DFT results

Task: estimate the SCAN result for infinite-layer CaCuO2.
Answer: atomic volume 11.6 Å³ per atom

Q: What does PBEsol give for trigonal cobalt nickel silicide (Co2NiSi6) [P-3m1] (under biaxial strain of -1.5% in the (0001) plane)?
A: The atomic volume is 12.4 Å³ per atom.

Task: estimate the r²SCAN result for LaIr2 [Fd-3m].
Answer: atomic volume 19.1 Å³ per atom
Experimentally, it has a volume of 18.92 Å³/atom (diffraction).

Task: estimate the r2SCAN+D3(BJ) result for LaB6 [Pm-3m] (at 5 GPa).
Answer: atomic volume 9.8 Å³ per atom
Experimentally, LaB6 (Pm-3m) at ambient pressure has a volume of 10.26 Å³/atom (diffraction).

Task: estimate the LDA result for tetragonal vanadium iron nitride (VFe3N) [P4/mmm] (remark: doubtful).
Answer: atomic volume 9.9 Å³ per atom

Q: What does vdW-DF-cx give for rhombohedral Sc2SeTe2 [R-3m]?
A: The atomic volume is 27.0 Å³ per atom.

Task: estimate the PBE result for tetragonal lead zinc sulfide (Pb2ZnS3) [I4/mmm].
Answer: atomic volume 24.9 Å³ per atom

Q: What does PET-MAD-S 1.6+D3(BJ) (machine-learned potential) give for orthorhombic W2Se3Te [Imm2]?
A: The atomic volume is 22.0 Å³ per atom.

Q: What does PBE give for orthorhombic NbVCN [Pmm2] (under an applied pressure of 4 GPa)?
A: The atomic volume is 10.0 Å³ per atom.

Q: What does PBEsol give for tetragonal GeSb2S4 [I-4m2]?
A: The atomic volume is 22.4 Å³ per atom.

Q: What does r²SCAN give for trigonal cadmium magnesium zinc oxide (Cd3MgZn2O6) [P31m] (+0.5% [11-20] uniaxial strain)?
A: The atomic volume is 14.0 Å³ per atom.

Task: estimate the PET-OMat-S (machine-learned potential) result for orthorhombic iron nickel boride (FeNiB2) [Amm2] (under biaxial strain of -0.5% in the (001) plane).
Answer: atomic volume 7.9 Å³ per atom

Task: estimate the PBE+D3(BJ) result for hexagonal MoSSe [P-6m2] (under biaxial strain of -2.4% in the (0001) plane).
Answer: atomic volume 17.7 Å³ per atom

Task: estimate the PBE result for cubic thallium mercury chloride (TlHgCl3) [Pm-3m].
Answer: atomic volume 30.3 Å³ per atom

Task: estimate the r2SCAN+D3(BJ) result for trigonal TaWS2Se2 [P3m1] (under biaxial strain of +1% in the (0001) plane).
Answer: atomic volume 20.3 Å³ per atom

Q: What does PBE give for ZnNi2O4 [Imma] (-1.5% uniaxial strain along [100])?
A: The atomic volume is 10.2 Å³ per atom.

Task: estimate the PBE+D3(BJ) result for trigonal WMoS3Te [P3m1].
Answer: atomic volume 18.9 Å³ per atom

Q: What does LDA give for orthorhombic Mn-Fe-Pt-Ni compound MnFe2Pt4Ni5 [Pmm2] (under biaxial strain of +2% in the (100) plane)?
A: The atomic volume is 12.2 Å³ per atom.

Q: What does PBE give for monoclinic Sn3GeO8 [P2]?
A: The atomic volume is 11.9 Å³ per atom.

Task: estimate the rev-vdW-DF2 result for rhombohedral graphite (C) (starting from the R-3m structure).
Answer: atomic volume 8.7 Å³ per atom
In the lab, it shows a volume of 8.74 Å³/atom (diffraction).

Task: estimate the PBE+D3(BJ) result for trigonal In2B4N5As [P3m1].
Answer: atomic volume 11.5 Å³ per atom

Task: estimate the PBE result for WC-type NbN [P-6m2].
Answer: atomic volume 10.9 Å³ per atom
Experimentally, it has a volume of 10.44 Å³/atom (diffraction).

Q: What does PET-OMAD-S (machine-learned potential) give for cubic lanthanum ruthenium phosphide (LaRu4P12) [Im-3] (under biaxial strain of -0.8% in the (111) plane)?
A: The atomic volume is 15.1 Å³ per atom.

Q: What does PET-OMat-S (machine-learned potential) give for thiospinel ZnCr2S4?
A: The atomic volume is 18.1 Å³ per atom.
In experiments on it, the volume is 17.78 Å³/atom (diffraction).